DFT results

When ordered RbLiTe0.5Se0.5 (space group Imma) is calculated with DFT (PBEsol) (remark: doubtful), the hole effective mass mh* harmonically averaged over directions is 0.814 m₀.
When the Sc-Pd-Ga compound Sc3PdGa5 (space group P-62m) is calculated with PET-OMat-S (machine-learned potential), the V/N is 17.8 Å³/atom.
In the lab, BiSCl (Pnma) shows a band gap of 1.89 eV (experimental value quoted from Springer Materials). We ran r²SCAN+rVV10 on bismuth sulfochloride (BiSCl) (space group P2_1/m) and found that its calculated smallest direct gap is 2.152 eV.
We ran HSE12 on TiTaNbRu3 (space group P4mm) and found that its density of electronic states g(E) within roughly 0.2 eV on either side of the Fermi level is 0.508 states/eV per atom.
When PtLi2Cu4 (space group I4/mmm) is calculated with MACE-MPA-0 (machine-learned potential), the bulk modulus B0 is 86 GPa.
When Sc3Se2S (space group Immm) (under uniaxial strain of +2% in the [001] direction) is calculated with DFT (PBEsol), the lowest Γ-point phonon frequency excluding acoustic modes (imaginary reported as negative) is 83.59 cm-1.
When Mo2AlRh (space group Cmmm) (on the lattice of Mo2IrRh) is calculated with SCAN, the calculated VBM–CBM gap is 0.00 eV.
We ran HSEsol on Ta2NbTiN4 (space group Pmm2) (on the lattice of Ta2NbVN4) and found that its density of electronic states g(E) within roughly 0.2 eV on either side of the Fermi level is 0.346 states/eV per atom.
We ran PET-OMAD-S+D3(BJ) (machine-learned potential) on sodium hexafluoroarsenate (NaAsF6) (space group R-3) and found that its lowest Γ-point phonon frequency excluding acoustic modes (imaginary reported as negative) is 78.92 cm-1.
We ran SevenNet-l3i5 (machine-learned potential) on V2SiSb3 (space group P-4m2) (remark: without LO-TO splitting) and found that its highest-frequency Γ mode without LO–TO splitting is 312 cm-1.
We ran rVV10 on Cd3S2Se (space group Immm) and found that its density of electronic states g(E) within roughly 0.2 eV on either side of the Fermi level is 0.188 states/eV per atom.
When Al2NP (space group R3m) (biaxial ε∥ = -3.6%, (0001) plane) is calculated with r²SCAN+D3(BJ), the V/N is 14.0 Å³/atom.
Experimentally, unstrained Cs3Bi2Br9 (P-3m1) has a band gap of 2.5 eV. When vacancy-ordered layered perovskite cesium bismuth bromide (biaxial ε∥ = -3%, (0001) plane) is calculated with hybrid DFT (HSE06), the calculated smallest direct gap is 3.380 eV, the ΔE vs. the undeformed cell is 4.342 meV/atom and the ⟨σ∥⟩ (tension positive) is -0.615 GPa.
We ran DFT (r2SCAN) on titanium ruthenium carbide (TiRu3C) (space group Pm-3m) and found that its mass per unit volume is 9.423 g/cc, its avg. NN distance rNN is 2.165 angstrom, its cell parameter a is 4.000 angstrom and its mean Ti-site bond distance (CN = 12) is 2.828 angstrom.
When In2BaCl2Br2 (space group C2/m) (lattice parameters set to In2PbCl2Br2 values) is calculated with DFT (LDA), the calculated smallest direct gap is 2.408 eV.
We ran r²SCAN+SOC on the Ta-Ru-Al-Zn compound TaRu3AlZn (space group I4/mmm) and found that its density of electronic states g(E) within roughly 0.4 eV on either side of the Fermi level is 0.607 states/eV per atom.
When B2 RuAl (space group Pm-3m) (-0.75% biaxial strain in the (110) plane) is calculated with PET-MAD-S 1.6 (machine-learned potential), the lowest Γ-point phonon frequency excluding acoustic modes (imaginary reported as negative) is 318.9 cm-1.
We ran hybrid DFT (HSE06) on molybdenum mononitride (MoN) (space group P6_3/mmc) (biaxial ε∥ = +1.2%, (11-20) plane) (remark: without LO-TO splitting) and found that its highest-frequency Γ mode without LO–TO splitting is 620 cm-1.
We ran DFT (PBEsol) on lithium vanadium fluoride (LiVF6) (space group C2/m) (under uniaxial strain of +1.2% in the [001] direction) (remark: without LO-TO splitting) and found that its highest-frequency Γ mode without LO–TO splitting is 674 cm-1.
We ran DFT (PBEsol) on the Ba-Eu-La compound BaEu4La (space group P4/mmm) and found that its elastic tensor component C13 is 12.92 GPa, its elastic tensor component C33 is 23.77 GPa, its elastic tensor component C44 is 15.32 GPa, its maximum site-projected spin moment is 7.299 μB, its Poisson's ratio from the Hill-averaged bulk and shear moduli is 0.248 and its isotropic aggregate VP is 2.183 km/s.
When rubidium ozonide (RbO3) (space group P2_1) is calculated with MACE-MPA-0 (machine-learned potential) (remark: doubtful: it relaxed to a cell whose proportions differ from the given one's by over 8%), the bulk modulus B0 is 19 GPa.
When VFeCoGa (space group F-43m) is calculated with DFT (PBEsol), the enthalpy of formation is -0.33 eV/atom.
When LuScS2BrCl (space group Pmm2) is calculated with r²SCAN+D3(BJ), the cell parameter a is 3.797 angstrom, the unit-cell edge length b is 5.175 angstrom, the c-axis length is 7.738 angstrom, the mass per unit volume is 4.361 g/cc, the avg. NN distance rNN is 2.596 angstrom and the mean nearest-neighbour (NN) distance of bromine for a coordination number of 2 is 2.728 angstrom.
We ran MACE-MPA-0 (machine-learned potential) on Ba3GaO5 (space group I4/mcm) and found that its enthalpy of formation is -2.41 eV/atom.
We ran DFT (r2SCAN) on Mg2Sc2Rh3 (space group R-3m) and found that its mass per unit volume is 5.966 g/cc, its avg. NN distance rNN is 2.684 angstrom, its cell parameter a is 4.497 angstrom, its c-axis length is 21.32 angstrom and its mean first-shell distance at the Rh site is 2.858 angstrom.
When NbS2 (space group R-3m) is calculated with HSE06+D3(BJ), the V/N is 18.4 Å³/atom.
When BaSrH3Br (space group C2/m) is calculated with DFT (PBEsol), the ε∞ (isotropic average) is 4.576 and the zero-frequency electronic refractive index (directional average) is 2.139.
When palladium lead fluoride (PdPbF6) (space group R-3) is calculated with HSE12s+SOC (remark: doubtful: it relaxed to a cell whose proportions differ from the given one's by over 8%), the Debye temperature (elastic) is 168.2 K.
When cobalt iridium silicide (Co2IrSi3) (space group P4/mmm) (lattice parameters set to Ru2IrSi3 values) is calculated with MACE-MPA-0 (machine-learned potential) (remark: without LO-TO splitting), the highest-frequency Γ mode without LO–TO splitting is 305 cm-1.
We ran DFT (r2SCAN) on ordered Cd0.8Mg0.2Se (space group R-3m) and found that its V/N is 22.5 Å³/atom.
We ran DFT (r2SCAN) on gallium aluminum nitride (GaAl2N3) (space group Immm) (biaxial ε∥ = -0.75%, (010) plane) and found that its longest Ga bond length in the first coordination shell is 2.073 angstrom and its relative change in the (010) interplanar spacing is 0.666 %.
When Sc3Ru3BP2 (space group P-62m) is calculated with WC, the density of electronic states g(E) within roughly 0.2 eV on either side of the Fermi level is 0.222 states/eV per atom.